Simulation summary

Compound  Space group  Case  observed  Functional  Remark  Result
skippenite (Bi2Se2Te)  R-3m  As substituting for Se, 25% As  -  PBE+D3(BJ)  -  a-axis length 4.187 Å; average nearest-neighbor distance at the 3-coordinate dopant site 2.823 Å; change in average atomic volume -2.263 %
IrCu  P-6m2, No. 187  -  -  PBEsol  -  a-axis length 2.654 Å; cell length c 4.276 Å
V2W3  C2/m, No. 12  -  -  PBEsol  -  a-axis length 12.60 Å; b-axis length 4.352 Å; cell length c 2.699 Å; mass density 14.81 g/cm³; mean distance to the closest neighbouring atom 2.610 Å; β (conventional cell) 98.08 degrees
WMoS3Te  P3m1  N substituting for S (site 2 of 3), under +3% of biaxial strain in the (0001) plane (on the ordered crystal's own axes), 1 in 12  -  PBE+D3(BJ)  -  a-axis length 3.327 Å; cell length c 12.34 Å; average nearest-neighbor distance at the 3-coordinate dopant site 2.047 Å; change in average atomic volume -0.470 %
LaTaO4  Cmc21  -  a = 3.946, b = 14.706, c = 5.664 Å (diffraction, on the paper's own axes)  PBEsol  -  a-axis length 3.944 Å; b-axis length 14.68 Å; cell length c 5.600 Å; mass density 7.865 g/cm³; mean distance to the closest neighbouring atom 2.021 Å; shortest nearest-neighbor distance 1.909 Å
WTi3N4  P-3m1, No. 164  -  -  LDA  -  a-axis length 2.862 Å; cell length c 10.66 Å
Cd2Zn2Se3Te  Pmm2, No. 25  P incorporated on the Se sublattice (P_Se) (site 2 of 2), 1 in every 12 substituted  -  PBE  -  a-axis length 4.215 Å; b-axis length 8.531 Å; cell length c 6.160 Å; average nearest-neighbor distance at the 4-coordinate dopant site 2.413 Å; change in average atomic volume -0.987 %
Au4Ga7Al  Amm2, No. 38  -  -  PBEsol  -  a-axis length 4.249 Å; b-axis length 8.584 Å; cell length c 12.26 Å
Ga2SeS  P-3m1  -  -  PBE+D3(BJ)  -  a-axis length 3.692 Å; cell length c 31.40 Å
MnFeC2O6  R-3, No. 148  -  -  PBEsol  not the ground state  a-axis length 4.713 Å; cell length c 15.19 Å
Hf2N2IBr  -  Se incorporated on the Br sublattice (Se_Br) in a sheet, 1 in every 4 substituted  -  PBE  -  a-axis length 3.648 Å; z_max − z_min of the atomic positions 6.867 Å; average nearest-neighbor distance at the 6-coordinate dopant site 2.983 Å; relative change in area per atom -1.063 %
In2GaP3  P3m1, No. 156  Ge incorporated on the P sublattice (Ge_P) (next to 4 In), dopant: Ge, 8.33%  -  r²SCAN  -  a-axis length 4.063 Å; cell length c 10.11 Å; average nearest-neighbor distance at the 4-coordinate dopant site 2.581 Å; change in average atomic volume 0.835 %
rock-salt ScN  Fm-3m  In substituting for Sc, 1 in 16  -  PBEsol  -  a-axis length 4.485 Å; average nearest-neighbor distance at the 6-coordinate dopant site 2.304 Å; change in average atomic volume 0.841 %
GaAl2N3  P2, No. 3  O incorporated on the N sublattice (O_N) (next to 2 Al and 2 Ga), 1 in every 12 substituted  -  r²SCAN  -  a-axis length 4.424 Å; b-axis length 4.430 Å; cell length c 6.987 Å; average nearest-neighbor distance at the 4-coordinate dopant site 1.986 Å; change in average atomic volume 0.916 %
IrCuAl2  P63mc, No. 186  -  -  PBEsol  -  a-axis length 4.151 Å; cell length c 7.738 Å; mass density 8.907 g/cm³; mean distance to the closest neighbouring atom 2.495 Å; shortest nearest-neighbor distance 2.433 Å
Ti2MoNi  Fm-3m  -  -  PBEsol  -  a-axis length 6.080 Å
BAlAs2  P3m1, No. 156  Si incorporated on the Al sublattice (Si_Al), 1 in every 9 substituted  -  PBEsol  -  a-axis length 3.651 Å; cell length c 6.239 Å; average nearest-neighbor distance at the 4-coordinate dopant site 2.342 Å; change in average atomic volume -0.594 %
MgCePd  P-62m, No. 189  Cu incorporated on the Pd sublattice (Cu_Pd) (9-fold site), 1 in every 9 substituted  -  PBEsol  -  a-axis length 7.476 Å; cell length c 4.038 Å; average nearest-neighbor distance at the 9-coordinate dopant site 2.977 Å; change in average atomic volume -0.215 %
PtSe2  -  two-dimensional structure  -  PBEsol  -  a-axis length 3.700 Å; mean distance to the closest neighbouring atom 2.499 Å; z_max − z_min of the atomic positions 2.593 Å; Pt–neighbour distance averaged over the 6 closest atoms 2.499 Å
WAlAs  I4mm, No. 107  -  -  PBEsol  -  a-axis length 3.283 Å; cell length c 8.285 Å; mass density 10.63 g/cm³; mean distance to the closest neighbouring atom 2.656 Å; shortest nearest-neighbor distance 2.639 Å
Sr2RuFeO6  Fm-3m  Ga substituting for Fe, 1 in 4  -  PBE  not the ground state  a-axis length 7.896 Å; average nearest-neighbor distance at the 6-coordinate dopant site 1.987 Å; change in average atomic volume 0.486 %
CuP2  P21/c, No. 14  Zn incorporated on the Cu sublattice (Zn_Cu), 1 in every 8 substituted  -  PBEsol  -  a-axis length 5.778 Å; b-axis length 4.799 Å; cell length c 7.420 Å; average nearest-neighbor distance at the 5-coordinate dopant site 2.422 Å; change in average atomic volume 1.097 %
CoNi3Si4  Pm, No. 6  Pt incorporated on the Ni sublattice (Pt_Ni) (site 1 of 3), 1 in every 12 substituted  -  PBEsol  -  a-axis length 5.142 Å; b-axis length 3.280 Å; cell length c 5.652 Å; average nearest-neighbor distance at the 10-coordinate dopant site 2.540 Å; change in average atomic volume 1.764 %
SnSb2Te4  R-3m, No. 166  -  a = 4.304, c = 41.739 Å (trigonal layered R-3m, 300 K, hexagonal setting, powder X-ray diffraction), density 6.493 g/cm³ (trigonal, calculated from lattice parameters)  rVV10  -  a-axis length 4.438 Å; cell length c 41.95 Å; mass density 6.075 g/cm³; mean distance to the closest neighbouring atom 3.123 Å; average interlayer spacing 13.98 Å